{"formula": "sphalerite (zinc sulfide)", "xc": "DFT-LDA", "remark": "without LO-TO splitting", "highest-frequency Γ mode without LO–TO splitting [cm⁻¹]": 293, "measured": "highest zone-centre phonon 278 cm⁻¹ (at 16 K, by Raman scattering)"}
{"formula": "rock salt hafnium nitride", "xc": "DFT (PBEsol)", "remark": "without LO-TO splitting", "highest-frequency Γ mode without LO–TO splitting [cm⁻¹]": 503}
{"formula": "trigonal ordered Hg0.5Mg0.5S", "sg": "P3m1", "xc": "PET-MAD-S 1.6 (machine-learned potential)", "remark": "without LO-TO splitting", "highest-frequency Γ mode without LO–TO splitting [cm⁻¹]": 327}
{"formula": "Pt2GeSi", "sg": "P4mm", "xc": "DFT (PBEsol)", "remark": "without LO-TO splitting", "highest-frequency Γ mode without LO–TO splitting [cm⁻¹]": 332}
{"formula": "alpha-germanium telluride", "sg": "R3m", "case": "(0001)-plane biaxial strain: -3%", "xc": "PET-OMAD-S (machine-learned potential)", "remark": "without LO-TO splitting", "highest-frequency Γ mode without LO–TO splitting [cm⁻¹]": 120, "measured": "unstrained GeTe (rhombohedral, R3m): highest zone-centre phonon 122 cm⁻¹ (A1 mode, Raman)"}
{"formula": "tetragonal YAg2", "sg": "I4/mmm", "xc": "PET-OMAD-S (machine-learned potential)", "remark": "without LO-TO splitting", "highest-frequency Γ mode without LO–TO splitting [cm⁻¹]": 177}
{"formula": "L12 NbRh3", "xc": "DFT (PBEsol)", "remark": "without LO-TO splitting", "highest-frequency Γ mode without LO–TO splitting [cm⁻¹]": 221}
{"formula": "hexagonal NbMo3N4", "sg": "P-6m2", "xc": "DFT (PBEsol)", "remark": "without LO-TO splitting", "highest-frequency Γ mode without LO–TO splitting [cm⁻¹]": 626}
{"formula": "tetragonal MgZn2O3", "sg": "I4/mmm", "case": "under uniaxial strain of -1.5% in the [001] direction", "xc": "DFT (PBEsol)", "remark": "without LO-TO splitting", "highest-frequency Γ mode without LO–TO splitting [cm⁻¹]": 530}
{"formula": "rhombohedral sodium indate", "sg": "R-3m", "xc": "DFT (PBEsol)", "remark": "without LO-TO splitting", "highest-frequency Γ mode without LO–TO splitting [cm⁻¹]": 474}
{"formula": "hexagonal La2O3", "sg": "P-3m1", "case": "-2.4% biaxial strain in the (0001) plane", "xc": "DFT (PBEsol)", "remark": "without LO-TO splitting", "highest-frequency Γ mode without LO–TO splitting [cm⁻¹]": 445, "measured": "unstrained La2O3 (P-3m1): highest zone-centre phonon 408 cm⁻¹ (single crystal, Raman spectroscopy)"}
{"formula": "tetragonal AlBAs2", "sg": "P-4m2", "xc": "PET-OMAD-S (machine-learned potential)", "remark": "without LO-TO splitting", "highest-frequency Γ mode without LO–TO splitting [cm⁻¹]": 595}
{"formula": "marcasite ruthenium diphosphide", "xc": "PET-OMAD-S (machine-learned potential)", "remark": "without LO-TO splitting", "highest-frequency Γ mode without LO–TO splitting [cm⁻¹]": 508}
{"formula": "W2PdB2", "sg": "Immm", "xc": "PET-OMat-S (machine-learned potential)", "remark": "without LO-TO splitting", "highest-frequency Γ mode without LO–TO splitting [cm⁻¹]": 797}
{"formula": "B1 titanium carbide", "xc": "DFT (PBEsol)", "remark": "without LO-TO splitting", "highest-frequency Γ mode without LO–TO splitting [cm⁻¹]": 540}
{"formula": "cubic magnesium germanide", "xc": "DFT (PBE)", "remark": "without LO-TO splitting", "highest-frequency Γ mode without LO–TO splitting [cm⁻¹]": 249}